PBEsol predicts that orthorhombic PtSn4 (space group Ccce) has a density of 9.475 g/cm³, a mean distance to the nearest neighbour of 2.791 Å, a lattice constant a of 6.429 Å, a lattice constant b of 11.43 Å, a lattice constant c of 6.390 Å and a mean distance from the Pt site to its 8 nearest neighbours of 2.791 Å. As measured, it has a = 6.421, b = 11.359, c = 6.377 Å (orthorhombic PtSn4 type, single crystal, 300 K, Ccca setting, single-crystal X-ray diffraction, on the paper's own axes).